{"compound": "Ba2CP2Br2", "space_group": "C2/m", "method": "DFT (r2SCAN)", "volume per atom [Å^3/atom]": 33.5}
{"compound": "Ag₂SiTe₃", "space_group": "Cc", "method": "r2SCAN+D3(BJ)-ATM", "volume per atom [Å^3/atom]": 29.9}
{"compound": "MgSc2Se", "space_group": "R-3m", "method": "r2SCAN+D3(BJ)-ATM", "volume per atom [Å^3/atom]": 22.6}
{"compound": "Cs₄OBr₂", "space_group": "I4/mmm", "method": "DFT (r2SCAN)", "volume per atom [Å^3/atom]": 43.5}
{"compound": "Nb4NiPt3", "space_group": "Fmm2", "method": "DFT (r2SCAN)", "volume per atom [Å^3/atom]": 15.8}
{"compound": "Ru₂IrCo₄ intermetallic", "space_group": "R3m", "method": "DFT (PBEsol)", "volume per atom [Å^3/atom]": 12.0}
{"compound": "Pt₃Ga intermetallic", "space_group": "I4/mcm", "observed": "Pt3Ga (P4/mbm): volume 14.76 Å³/atom (diffraction)", "method": "PET-OMat-S (machine-learned potential)", "volume per atom [Å^3/atom]": 15.4}
{"compound": "Bi₃ScO₆ (bismuth scandium oxide)", "space_group": "R-3", "method": "SevenNet-0 (machine-learned potential)", "volume per atom [Å^3/atom]": 16.2}
{"compound": "VRhNi2", "space_group": "P4/mmm", "method": "hybrid DFT (HSE06)", "volume per atom [Å^3/atom]": 11.7}
{"compound": "TiNbO₄ (titanium niobium oxide)", "space_group": "I4₁md", "method": "DFT (PBEsol)", "volume per atom [Å^3/atom]": 11.0}
{"compound": "SrMgAg₂Zn₂ intermetallic", "space_group": "P-3m1", "method": "MACE-MPA-0 (machine-learned potential)", "volume per atom [Å^3/atom]": 22.3}
{"compound": "MoPt₃Pd₃ intermetallic", "space_group": "P6₃/m", "method": "vdW-DF3-opt2", "volume per atom [Å^3/atom]": 15.1}
{"compound": "Li₂ZrCoCu₂Al₃", "space_group": "Amm2", "method": "DFT (r2SCAN)", "volume per atom [Å^3/atom]": 14.5}
{"compound": "CaZrO₃ (calcium zirconium oxide)", "space_group": "I4/mcm", "observed": "CaZrO3 (Pm-3m): volume 12.99 Å³/atom (diffraction)", "method": "DFT (r2SCAN)", "volume per atom [Å^3/atom]": 13.2}
{"compound": "ZrAg₅ intermetallic", "space_group": "C2/m", "method": "DFT (PBEsol)", "volume per atom [Å^3/atom]": 17.4}
{"compound": "ZrTaC (zirconium tantalum carbide)", "space_group": "P2/m", "method": "HSEsol", "volume per atom [Å^3/atom]": 15.1}